First-principles data

Formula & Symmetry & System & Functional & Remark & Result & measured \\
\hline
Zn₃Ir₃Co₂ intermetallic & Pmmm, No. 47 & 1 + 1 superlattice & DFT (PBEsol) & - & magnetic moment per atom 0.43 μ_B/atom & - \\
K₂AlInSb₂ (potassium aluminum indium antimonide) & Cm, No. 8 & 1 + 1 superlattice & DFT (PBEsol) & - & hole effective mass mh* harmonically averaged over directions 0.453 m0 & - \\
chalcopyrite CuBSe₂ & I4̄2d, No. 122 & - & DFT (r2SCAN) & - & theoretical band gap 1.72 eV & - \\
Ca₄CdSn₂ intermetallic & R3̄m, No. 166 & - & DFT (r2SCAN) & - & theoretical band gap 0.00 eV & - \\
La₂NiPtGe₄ (lanthanum nickel platinum germanide) & Amm2, No. 38 & 1 + 1 superlattice & DFT (r2SCAN) & - & volume 20.3 Å3/atom & - \\
RhSn₂ intermetallic & Cmce, No. 64 & - & DFT (PBEsol) & - & heat of formation -0.47 eV per atom & - \\
Mn2AlIn & P4/mmm & - & hybrid DFT (HSE06) & - & magnetic moment per atom 1.79 μ_B/atom & - \\
palladium (Pd) & Im3̄m, No. 229 & - & DFT (LDA) & - & volume 14.3 Å3/atom & Pd (Fm-3m): volume 14.75 Å³/atom (diffraction) \\
In2As2TeSSe4 & P3m1 & 1 + 1 superlattice & DFT (LDA) & - & theoretical band gap 0.24 eV & - \\
MgCdZnHgSe4 & Pmm2 & 1 + 1 superlattice & vdW-DF-C09 & - & hole effective mass mh* harmonically averaged over directions 0.214 m0 & - \\
MgCaGeSiN₄ & P1, No. 1 & 2 + 2 superlattice & hybrid DFT (HSE06) & - & hole effective mass mh* harmonically averaged over directions 1.394 m0 & - \\
InRbAsH & P6₃mc, No. 186 & - & hybrid DFT (HSE06) & - & volume 26.6 Å3/atom & - \\
Mg₄Hg₂S₂Te₃Se & Cm, No. 8 & - & DFT (r2SCAN) & - & heat of formation -0.92 eV per atom & - \\
rock-salt mercury selenide & - & - & DFT (r2SCAN) & - & density ρ 9.770 g/cm3; average nearest-neighbour interatomic distance 2.875 Å; lattice parameter a 5.750 Å; average distance between Hg and its 6 nearest neighbours 2.875 Å & HgSe (tiemannite, F-43m): density 8.3 g/cm³ \\
gallium(III) telluride (Ga₂Te₃) & I4₁md, No. 109 & - & DFT (PBEsol) & - & hole effective mass mh* harmonically averaged over directions 0.285 m0; median ħω of optical transitions 3.897 eV & Ga2Te3 (α, cubic, F-43m): hole mass 0.23 m_e \\
BiSr₄SbBr₂ & P2₁/m, No. 11 & 2 + 2 superlattice & mBEEF & - & hole effective mass mh* harmonically averaged over directions 0.607 m0 & - \\
Nb₅Pd intermetallic & P4/mmm, No. 123 & - & WC & - & DOS near EF (about ±0.4 eV) 1.062 states/eV per atom & - \\
Ni₂BiSb (nickel bismuth antimonide) & Amm2, No. 38 & - & DFT (PBEsol) & - & heat of formation -0.07 eV per atom & - \\
Ta₂WAl intermetallic & P4/mmm, No. 123 & - & hybrid DFT (HSE06) & - & DOS near EF (about ±0.4 eV) 0.395 states/eV per atom & - \\
Mo2BC2 & Imm2 & - & optPBE-vdW & - & theoretical band gap 0.00 eV & - \\
Ta2Mo2CoIrRh2 & Pmmm & 2 + 2 superlattice & DFT (PBEsol) & - & volume 14.5 Å3/atom & - \\
GaAu₃Te₂Se₂ & Fmm2, No. 42 & 1 + 1 superlattice & hybrid DFT (HSE06) & doubtful: it includes the strain energy of another functional's geometry & heat of formation -0.13 eV per atom & - \\
TiZnMg₂ intermetallic & P4/mmm, No. 123 & - & DFT (PBEsol) & - & heat of formation 0.04 eV per atom & - \\
TaTi intermetallic & P4/mmm, No. 123 & 3 + 3 superlattice & MS-B86bl & - & volume 17.5 Å3/atom & - \\